DFT results

tetragonal Na$_2$Ti$_2$Sb$_2$O (I4/mmm), neutral Na-site vacancy ($\mathrm{V_{Na}}$), 35-atom host supercell, chemical potentials taken from the elemental phases | DFT (PBEsol) | energy of formation 0.97 eV
tetragonal niobium nitride (I4$_1$md), (110)-oriented surface, 6.1-Å-thick slab | DFT (PBE) (remark: doubtful: the gap is so narrow that the bands may be crossed or inverted) | calculated band-gap energy 0.11 eV [experiment: bulk NbN (δ, cubic, Fm-3m): band gap = 0 eV (a metal, no gap)]
Na (R-3m) | WC | average DOS within approximately ±0.4 eV of the Fermi level 0.449 states/eV per atom | direction-averaged Drude plasma frequency 6.195 eV | ω$_p$ (basal plane) 6.195 eV | intraband plasma frequency ω$_p$ (E ∥ c) 6.195 eV | product of resistivity and electron mean free path, averaged over directions 13.99 10⁻¹⁶ Ω m² | ρ$_{0λ}$ within the basal plane 13.99 10⁻¹⁶ Ω m² [experiment: Na (Im-3m): plasma energy = 5.7 eV (by fitting optical data); Na (bcc, Im-3m): plasma energy = 5.71 eV (optical)]
wurtzite AlAs (P63mc), (11-20) surface, 10.1 Å film | DFT (r2SCAN) | calculated minimum direct energy gap 2.120 eV [experiment: bulk AlAs (F-43m): smallest direct gap = 3.13 eV]
hexagonal Na3Sb (P63/mmc), (0001) surface, 9.5 Å film | DFT (PBE) | E$_{vac}$ − E$_{CBM}$ 2.30 eV [experiment: Na3Sb (P63/mmc): electron affinity = 2.1 eV]
Ge2SiN4 (R3m), Ga substituting for Ge (4-fold site), 1 in 8 | DFT (PBEsol) (remark: doubtful) | net spin magnetic moment per cell 0.193 Bohr magnetons | largest local spin magnetic moment μ$_{spin}$ 0.021 Bohr magnetons
monoclinic MgZnCd$_3$O$_5$ (Cm) | PBE+D3(BJ) | reciprocal of the direction-averaged inverse hole effective mass 0.255 m0
cubic ordered CdTe$_{0.75}$Se$_{0.25}$ (P-43m), neutral Cd-site vacancy ($\mathrm{V_{Cd}}$), 32-atom host supercell, chemical potentials taken from the elemental phases | DFT (r2SCAN) (remark: doubtful: it includes the strain energy of another functional's geometry) | energy of formation 2.63 eV
cubic ordered Al$_{0.25}$Ga$_{0.75}$Sb (P-43m) | PBE+D3 | mean atomic volume 29.8 Å³/atom
Hg3Zn3Se5Te (P3m1), neutral Se-on-Hg antisite (next to 4 Se), 36-atom cell, from the pure elements | PET-OMat-S+D3(BJ) (machine-learned potential) | energy of formation 1.06 eV
monoclinic gallium oxide | HSE06@PBE | calculated maximum bandgap in the neighbourhood of the Fermi energy 4.021 eV | calculated ε(lowest unoccupied) − ε(highest occupied) 4.021 eV [experiment: band gap = 4.9 eV (monoclinic)]
rhombohedral graphite (C) (R-3m), P substituting for C, under -0.75% of biaxial strain in the (0001) plane, 1 in 32 | rSCAN | calculated maximum bandgap in the neighbourhood of the Fermi energy 0.319 eV | calculated ε(lowest unoccupied) − ε(highest occupied) 0.000 eV [experiment: undoped C (diamond, Fd-3m): band gap = 5.45 eV (298 K)]
molybdenum ditelluride, As dopant on a Te site ($\mathrm{As_{Te}}$) in a sheet, x_As = 12.5% | r2SCAN+rVV10 (remark: doubtful) | E$_{vac}$ − E$_{CBM}$ 4.91 eV
orthorhombic LiGaSSe (Pmn2$_1$), (100)-oriented surface, 9.7-Å-thick slab | BLYP (remark: doubtful: it includes the strain energy of another functional's geometry) | surface energy per unit area 0.12 J m⁻²
rhombohedral Ba$_2$Zr$_7$O$_{16}$ (R-3), Ta dopant on a Zr site ($\mathrm{Ta_{Zr}}$) (6-fold site), site fraction 1/7 | DFT (PBEsol) | substitution energy 2.44 eV
zhangpeishanite (BaFCl), O dopant on a F site ($\mathrm{O_{F}}$), x_O = 12.5% | DFT (r2SCAN) | net spin magnetic moment per cell 0.999 Bohr magnetons | largest local spin magnetic moment μ$_{spin}$ 0.712 Bohr magnetons
hexagonal CaEu (P-6m2) | DFT (PBE) | c$_{33}$ 35.28 GPa | c$_{44}$ 7.65 GPa | largest local spin magnetic moment μ$_{spin}$ 7.124 Bohr magnetons | Poisson's ratio (Voigt–Reuss–Hill average) 0.270 | aggregate compressional wave velocity V$_P$ 2.625 km s⁻¹ | polycrystalline transverse sound velocity 1.474 km s⁻¹
Sn3C2Ge (P3m1), (11-20) surface, 7.6 Å film | DFT (PBE) | valence band maximum below the vacuum level 4.41 eV
NiAs-type CrTe (P63/mmc) | DFT (PBEsol) | mean atomic volume 20.9 Å³/atom [experiment: volume = 21.31 Å³/atom (diffraction)]
α-TiCl3 (R-3), sheet, 1 layer | r2SCAN+D3(BJ) | largest local spin magnetic moment μ$_{spin}$ 0.880 Bohr magnetons
orthorhombic ordered InBr$_{0.5}$I$_{0.5}$ (Amm2) | r2SCAN+rVV10 | calculated band-gap energy 1.31 eV
orthorhombic tin monosulfide (Pnma) | DFT (PBE) | calculated band-gap energy 0.65 eV [experiment: band gap = 1.08 eV (orthorhombic)]
monoclinic Sn$_2$SiGeO$_8$ (Pm) | RPBE (remark: doubtful: it includes the strain energy of another functional's geometry) | ΔH$_f$ -1.56 eV atom⁻¹
InTe (P-6m2) | HSE06+D3(BJ) | calculated band-gap energy 0.83 eV [experiment: InTe (tetragonal TlSe-type, I4/mcm): band gap = 0.4 eV (77 K, scanning tunnelling spectroscopy)]